DFT results

- Ti2Co2Pd (space group P4/mbm): r2SCAN meta-GGA Co quadrupolar coupling constant CQ (absolute value) 18.5 MHz, frequency of the uppermost Co NQR line 3.93 MHz, principal component of the electric field gradient at the palladium site 5.88 ×10²¹ V/m², quadrupole asymmetry parameter for palladium 0.00, Pd quadrupolar coupling constant CQ (absolute value) 93.8 MHz, frequency of the uppermost Pd NQR line 28.1 MHz
- Zr2PdIn (space group P4/mmm): r2SCAN meta-GGA small-sphere absorption in water over the 400–700 nm range 17 μm²/μm³, small-sphere absorption in water over the 700–1350 nm range 6.5 μm²/μm³
- Mg6Ir2Zn (space group P42/mnm): r2SCAN meta-GGA principal component of the electric field gradient at the zinc site 6.60 ×10²¹ V/m², quadrupole asymmetry parameter for zinc 0.01, Zn quadrupolar coupling constant CQ (absolute value) 19.5 MHz, frequency of the uppermost Zn NQR line 5.85 MHz
- Ba3B6O11(OH)2 (space group Pc): r2SCAN meta-GGA volume per atom 11.6 Å3/atom [experiment: volume 11.55 Å³/atom (298 K, diffraction)]
- Sc2Pd3Al (space group P-3m1): r2SCAN meta-GGA Drude plasma frequency 4.58 eV, root mean square (RMS) electron velocity on the Fermi surface 4.82 ×10⁵ m/s, ρ0λ product 12.0 ×10⁻¹⁶ Ω m², lowest plasma frequency ωp 4.44 eV, maximum plasma frequency 4.84 eV, electrical resistivity times electron mean free path (ρ·λ) for transport along the best axis 10.9 ×10⁻¹⁶ Ω m²
- Sr2Mg3Pt2 (space group C2/m): r2SCAN meta-GGA bulk elastic modulus 50 GPa
- Cs2Pr2ZrSe6 (space group C2/m): r2SCAN+rVV10 electron effective mass 0.71 m_e
- Ba2Mg5Zn5 (space group Pmmm): r2SCAN meta-GGA 5p-projected electron count per Ba site in the occupied bands 6.0, Ba 5p-band center vs. EF (occupied states) -13.70 eV, 3d-projected electron count per Zn site in the occupied bands 10, Zn 3d-band center vs. EF (occupied states) -7.39 eV